| Formula | Symmetry | experimental value | Method | Remark | Result |
|---|---|---|---|---|---|
| Al<sub>4</sub>Tl<sub>8</sub>Si<sub>2</sub>Te<sub>3</sub>Se<sub>11</sub> | #1 | - | hybrid DFT (HSE06) | - | computed minimum direct energy gap 2.32 eV; computed energy gap including spin-orbit interaction 1.91 eV |
| rhombohedral AlPrO<sub>3</sub> | - | - | hybrid DFT (HSE06) | 4f levels left out | computed minimum direct energy gap 5.50 eV |
| CaLiAs | #129 | - | hybrid DFT (HSE06) | - | computed minimum direct energy gap 1.77 eV; computed energy gap including spin-orbit interaction 1.59 eV |
| Gd2MgThO6 | Cmc2_1, orthorhombic | - | DFT (r2SCAN) | - | computed minimum direct energy gap 4.39 eV |
| orthorhombic inverse perovskite Ca<sub>3</sub>GeO | #62 | Ca3GeO (Imma): optical gap = 0.8 eV (from a Tauc plot for a direct gap, at room temperature, by diffuse reflectance, on a pressed powder) | hybrid DFT (HSE06) | - | computed minimum direct energy gap 0.65 eV; ρ 3.30 g/cc; energy relative to competing phases -14 meV/atom |
| MgSiN2 | Pmc21 | MgSiN2 (Pna21): smallest direct gap = 6.35 eV (film, optical transmittance) | hybrid DFT (HSE06) | - | computed minimum direct energy gap 4.73 eV |
| KAgMgSnO4 | P21/c | - | hybrid DFT (HSE06) | - | computed minimum direct energy gap 2.98 eV |
| Bi<sub>3</sub>Y<sub>7</sub>O<sub>10</sub>Cl<sub>10</sub> | #6 | - | PBE0 | - | computed minimum direct energy gap 5.56 eV; ρ 4.99 g/cc |